DFT results

1. CsAs4O6F [C2/m, #12]: HSE06 computed least direct gap 4.36 eV
2. Mn4B6O13 [I-43m, #217]: r2SCAN+U bulk modulus 183 GPa
3. V2ScK2CsO8 [P-3m1, #164]: r2SCAN+rVV10 formation energy -2.8 eV per atom
4. Y3C2 [P-3m1, #164]: r2SCAN volume 21 Å³ per atom
5. CrMnAsO6 [P312, #149]: r2SCAN computed least direct gap 1.49 eV
6. NiPtTe [Pnma]: r2SCAN magnetic moment 0.0 μB per atom
7. Na3As [Fm-3m, #225]: r2SCAN volume 22 Å³ per atom; vs lab value: Na3As (P63/mmc): volume 25.17 Å³/atom (diffraction)
8. MnCsF2 [Cmcm, #63]: r2SCAN+U (remark: the magnetic order is undecided) largest atomic moment 4.01 μB, magnetisation 0.59 T, size of the spin polarisation at Fermi level 34 %, lead of parallel spins over the best other order 0.0 meV per magnetic atom